- RbTe2Se6 (R-3m, no. 166): rev-vdW-DF2 volume 36 Å³/atom
- In2Ga3AlSb6 (Pmm2), -1.2% biaxial strain in the (100) plane: PET-MAD-S 1.6 (machine-learned potential) volume 30 Å³/atom
- CdSnS2 (P4/mmm, no. 123): PW91 volume 23 Å³/atom
- RhCoAs (Pnma), +2.4% uniaxial strain along [010]: GGA-PBE volume 13 Å³/atom [measured: unstrained RhCoAs (Pnma): volume = 12.99 Å³/atom (diffraction)]
- Hf5CN4 (R-3m, no. 166), -2.4% biaxial strain in the (0001) plane: GGA-PBE volume 12 Å³/atom
- MgSnN2 (Ima2, no. 46): PBE+D3 volume 17 Å³/atom
- CaZnSeTe (P3m1, no. 156): GGA-PBEsol volume 32 Å³/atom
- KInSe2 (P-4m2, no. 115): WC volume 34 Å³/atom [measured: KInSe2 (C2/c): volume = 31.17 Å³/atom (diffraction)]
- Cs3LuI3Br3 (R3m, no. 160), at 1 GPa: GGA-PBEsol volume 45 Å³/atom
- hexagonal-diamond Ge (P63/mmc): PW91 volume 24 Å³/atom [measured: Ge (Fd-3m): volume = 22.63 Å³/atom (298 K, diffraction)]
- WCrSi4 (Cmmm), -1.6% biaxial strain in the (001) plane: DFT-LDA volume 12 Å³/atom
- Ga2Al2PAs3 (P-4m2, no. 115), -0.5% biaxial strain in the (001) plane: r2SCAN meta-GGA volume 22 Å³/atom